{"formula": "YOI", "sg": "C2/m, #12", "xc": "r2SCAN+D4, averaged at 300 K", "mean hole effective mass m_h* [m_e]": 1.03}
{"formula": "alpha-PbCsBr3", "xc": "r2SCAN+rVV10, averaged at 300 K", "mean hole effective mass m_h* [m_e]": 0.17, "experiment": "PbCsBr3 (Pnma): hole mass 0.24 m_e (single crystal, angle-resolved photoelectron spectroscopy)"}